ordered Zn<sub>0.75</sub>Cd<sub>0.25</sub>Se<sub>0.25</sub>S<sub>0.5</sub>Te<sub>0.25</sub> (No. 8) | r2SCAN+D3(BJ)-ATM | volume: 23.7 Å³/atom
Sc<sub>4</sub>HgAs<sub>4</sub>Se (No. 160), +1.5% uniaxial strain along [11-20] | revPBE0+SOC | computed band gap: 2.74 eV
SbAsOS<sub>2</sub> (No. 36) | r2SCAN+D3(BJ) | volume: 21.3 Å³/atom
IrMoGeSi (No. 99) | r2SCAN meta-GGA | resistivity times mean free path, ρλ (in the basal plane): 7.862 10⁻¹⁶ Ω m² | resistivity times mean free path, ρλ (along c): 9.166 10⁻¹⁶ Ω m²
ordered Ta<sub>2</sub>W<sub>0.5</sub>Mo<sub>0.5</sub> (No. 123) | DFT-LDA | density of states within about 0.2 eV of the Fermi level: 0.908 states/eV per atom
CdAgLaSb<sub>2</sub> (No. 156), +1.5% shear strain between [11-20] and [1-100] | SCAN+rVV10 | computed band gap: 0.33 eV
LiCsSeO<sub>4</sub> (No. 216) | AM05 | computed band gap: 4.08 eV
Cu<sub>2</sub>NaPSe<sub>4</sub> (No. 121) | r2SCAN+D3(BJ) | hole mass (harmonic mean over directions): 0.745 m_e
CaGe (No. 63), +3% biaxial strain in the (001) plane, other dimensions held | r2SCAN meta-GGA | mean distance to the nearest neighbour: 2.883 Å | shortest distance from Ge to its first shell of neighbours: 2.605 Å | longest distance from Ge to its first shell of neighbours: 2.605 Å
ordered Rb<sub>0.5</sub>Na<sub>0.5</sub>MgP (No. 99) | CAM-B3LYP | computed band gap: 4.66 eV
RuSrO<sub>4</sub>F (No. 12), on the lattice of CaRuO4F | PBEsol+DMFT | largest lasting moment of a d shell in the paramagnet: 0.579 μB | largest instantaneous moment of a d shell: 1.726 μB | mass enhancement of the quasiparticles: 1.427
AlMoTi<sub>2</sub>N<sub>2</sub> (No. 44), at 4 GPa | HISS | computed band gap: 0.00 eV
ordered PbZr<sub>0.5</sub>Ti<sub>0.5</sub>O<sub>3</sub> (No. 6) | DFT (PBEsol) | electron effective mass: 0.61 m_e
RhCoBaGe<sub>2</sub> (No. 119) | TPSS | volume: 19.8 Å³/atom
Y<sub>2</sub>SrSe<sub>4</sub> (No. 227) | WC (remark: doubtful: it includes the strain energy of another functional's geometry) | formation energy: -1.97 eV/atom
ordered Zn<sub>0.25</sub>Hg<sub>0.75</sub>S<sub>0.5</sub>Se<sub>0.5</sub> (No. 5) | DFT (PBEsol) | formation energy: -0.33 eV/atom
ordered CaZn<sub>0.5</sub>Cd<sub>1.5</sub>GaAl (No. 5), +2.25% shear strain between [001] and [010] | DFT-LDA | density of states within about 0.2 eV of the Fermi level: 0.341 states/eV per atom
Pd<sub>2</sub>Nb (No. 71) | HSE06 hybrid DFT | density of states within about 0.2 eV of the Fermi level: 0.482 states/eV per atom | mean Fermi velocity: 6.770 10⁵ m/s
K2TiO3 (potassium metatitanate) (Imm2, orthorhombic) | revM06 | computed band gap: 7.07 eV
SnPb<sub>4</sub>Se<sub>2</sub>Te<sub>3</sub> (No. 160) | DFT (PBEsol) | lowest optical phonon at the zone centre (negative if imaginary): 32.18 cm⁻¹ | mean lattice thermal conductivity at 300 K: 1.185 W/(m K) | lattice thermal conductivity across the c axis at 300 K: 1.164 W/(m K) | lattice thermal conductivity along the c axis at 300 K: 1.229 W/(m K) | mean lattice thermal conductivity at 300 K with a single isotope of each element: 1.188 W/(m K) [observed: Pb0.8Sn0.2Te0.6Se0.4 (alloy, Fm-3m): thermal conductivity = 0.64 W/(m K) (295 K, less the electrons' part)]
Ru<sub>5</sub>NiPd<sub>2</sub> (No. 139) | MS0 (remark: doubtful: it includes the strain energy of another functional's geometry) | formation energy: 0.22 eV/atom
MgBa<sub>2</sub>F<sub>6</sub> (No. 139), -0.75% biaxial strain in the (001) plane | mBJ | computed band gap: 8.56 eV
ordered In<sub>0.25</sub>Ga<sub>0.5</sub>Al<sub>0.25</sub>Sb (No. 82) | DFT (PBEsol) (remark: without LO-TO splitting) | highest zone-center phonon: 299 cm-1
Ba2V3O9 (P21), -1% biaxial strain in the (001) plane | HSE12 | largest spin moment on one atom: 0.787 μB | energy relative to the unstrained cell: 1.147 meV/atom | mean in-plane stress, positive in tension: -1.228 GPa
Y3FeSb (Pm-3m) | HSE06 hybrid DFT | computed band gap: 0.00 eV
Ga<sub>2</sub>AlRb<sub>3</sub>O<sub>6</sub> (No. 12) | HSE06 hybrid DFT | volume: 12.7 Å³/atom
TiZr<sub>2</sub>S<sub>3</sub>H<sub>3</sub>I<sub>3</sub> (No. 8) | rev-vdW-DF2 | hole mass (harmonic mean over directions): 1.354 m_e
Al<sub>3</sub>In<sub>3</sub>NP<sub>5</sub> (No. 156), at 4.5 GPa | GFN1-xTB (tight binding) | volume: 21.1 Å³/atom
AlCdCuSe<sub>3</sub> (No. 8) | DD-r2SCANH+SOC | computed band gap: 1.53 eV
chalcostibite CuSbS<sub>2</sub> | HSE06 hybrid DFT | computed band gap: 1.60 eV [observed: optical gap = 1.5 eV (surface oxidised to antimony oxide, optical measurements)]
rhombohedral LaFeO3 (R-3c), at 5 GPa | MACE-MPA-0 (machine-learned potential) | volume: 12.2 Å³/atom [observed: LaFeO3 (Pnma) at ambient pressure: volume = 12.14 Å³/atom (275 K, diffraction)]
BaNiO3 (P63mc), +1.5% uniaxial strain along [11-20] | HISS | computed smallest direct gap: 3.738 eV